We ran DFT (PBE) on ordered Mg₀.₅Zn₀.₅O (P3m1, trigonal) (-1% equibiaxial strain in (0001)) and found that its calculated VBM–CBM gap is 1.72 eV. When Mg0.5Zn0.5O (alloy) is measured, the band gap is 4.5 eV (film). When ordered Sn₀.₅Ge₀.₅O₂ (P2₁/c, monoclinic) (+1.6% equibiaxial strain in (001)) is calculated with PBE+D3(BJ), the calculated VBM–CBM gap is 0.68 eV. We ran DFT-LDA on Al₅Mo (P6₃22, hexagonal) and found that its calculated VBM–CBM gap is 0.00 eV. We ran GW (G0W0@LDA) on AlCuF₄ (Cmmm, orthorhombic) (under 2 GPa pressure) and found that its calculated VBM–CBM gap is 3.42 eV. When BaSrZr2O6 (Pmm2) is calculated with DFT-LDA, the calculated VBM–CBM gap is 3.20 eV. We ran HSE06@PBE on Ge₂Te₅Y₂ (P3̄m1, trigonal) (+3% equibiaxial strain in (0001)) and found that its calculated VBM–CBM gap is 1.12 eV. When CsCl-type RbBr (Pm-3m) is calculated with r2SCANh, the calculated VBM–CBM gap is 5.62 eV. In the lab, RbBr (Fm-3m) shows an optical gap of 6.6 eV (lowest absorption peak). We ran DFT (PBE) on thortveitite-type O₇V₂Zn₂ (under 3 GPa pressure) and found that its calculated VBM–CBM gap is 1.99 eV. When rhombohedral LiNbO₃ (R3c, rhombohedral) (under 3 GPa pressure) is calculated with DFT (PBE), the calculated VBM–CBM gap is 3.37 eV. Measurements on LiNbO3 (R3c) at ambient pressure find an optical gap of 3.7 eV (298 K). We ran DFT-LDA on Si3GeSn2 (Imm2) (-2% uniaxial strain along [010]) (remark: doubtful: the gap is so narrow that the bands may be crossed or inverted) and found that its calculated VBM–CBM gap is 0.12 eV. When AlTaO4 (C2/m) is calculated with DFT-LDA, the calculated VBM–CBM gap is 4.01 eV. We ran GW (G0W0@PBE) on AlInO₃ (P6₃/mmc, hexagonal) (+1% equibiaxial strain in (0001)) and found that its calculated VBM–CBM gap is 3.93 eV. When ordered Sn₀.₅Si₀.₅O₂ (P2, monoclinic) (ε_[010] = -3%, uniaxial) is calculated with PBE0@PBE, the calculated VBM–CBM gap is 4.69 eV. We ran HSE06@PBE on ZrGeO4 (Cmmm) (at 1.5 GPa) and found that its calculated VBM–CBM gap is 3.26 eV. We ran HSE06@PBE on a sheet of GeSe (+2.25% uniaxial strain along a shortest lattice vector) and found that its calculated VBM–CBM gap is 1.25 eV. We ran r2SCAN meta-GGA on N₃TaVW (Amm2, orthorhombic) (under 1.5 GPa pressure) and found that its calculated VBM–CBM gap is 0.00 eV. We ran DFT-LDA on HfO₄Si (Cmmm, orthorhombic) (at the lattice parameters of HfGeO₄) and found that its calculated VBM–CBM gap is 1.64 eV. In the lab, unstrained HfO4Si (amorphous) shows a band gap of 6.0 eV. When a 2D sheet of Ga₂In₂SSe₃ (biaxial strain ε∥ = +4.8%) is calculated with HSE06@PBE, the calculated VBM–CBM gap is 1.44 eV. We ran DFT-LDA on ScZn₅ (P6/mmm, hexagonal) and found that its calculated VBM–CBM gap is 0.00 eV. We ran GW (G0W0@PBEsol) on InO₃Sc (P6₃/mmc, hexagonal) and found that its calculated VBM–CBM gap is 3.63 eV. When BGaIn₂N₄ (P3m1, trigonal) is calculated with SCAN, the calculated VBM–CBM gap is 0.69 eV. We ran DFT (PBEsol) on a 2D sheet of InS (at the lattice parameters of InSe) and found that its calculated VBM–CBM gap is 1.83 eV. We ran AM05 on Cs₂F₆FeNa (Fm3̄m, cubic) and found that its calculated VBM–CBM gap is 1.58 eV. We ran HSE03 on alpha-quartz O₂Si (under biaxial strain of +1.5% in the (112̄0) plane, other dimensions fixed) and found that its calculated VBM–CBM gap is 7.34 eV. In the lab, unstrained O2Si (hexagonal, P3121) shows a band gap of 8.9 eV (direct).